DFT results

GeSiC2 (P-6m2) was studied in r2SCAN+rVV10, where its lattice parameter along the a axis equals 3.150 Å and its lattice constant c equals 7.022 Å.
A two-dimensional structure of delta-gallium(II) selenide (P6_3mc) (1 monolayer) was studied in PBE+D4, where its formation enthalpy equals -0.48 eV atom⁻¹.
A V_{Zr}× center (site 4 of 4) in HfN8Zr7 (C2/m) (32-atom supercell, referenced to the pure elements) was studied in GGA-PBE (remark: doubtful), where its formation enthalpy equals 2.42 eV.
Within HSE06@PBE, the (010) face of MgO2Zn (Cm) (4.9 Å slab) is found to have a calculated bandgap of 3.86 eV. As measured, Mg0.5Zn0.5O (alloy) has a band gap of 4.5 eV (film).
SnO (Pmn21) was studied in LDA (remark: doubtful: it relaxed to a cell whose proportions differ from the given one's by over 8%), where its mean atomic volume equals 16.9 Å^3/atom. In the lab, SnO (P4/nmm) shows a volume of 17.48 Å³/atom (diffraction).
Hf2O10STe (Pmc2_1) was studied in SevenNet-l3i5 (machine-learned potential), where its mean atomic volume equals 17.7 Å^3/atom.
O8Si3Ti (C2) was studied in GGA-PBE, where its calculated bandgap equals 4.40 eV.
Within GGA-PBE, the (110) face of CdRh2Sn (Fm-3m) (9.0 Å slab) (remark: doubtful: it includes the strain energy of another functional's geometry) is found to have an E_surf of 0.85 J/m^2.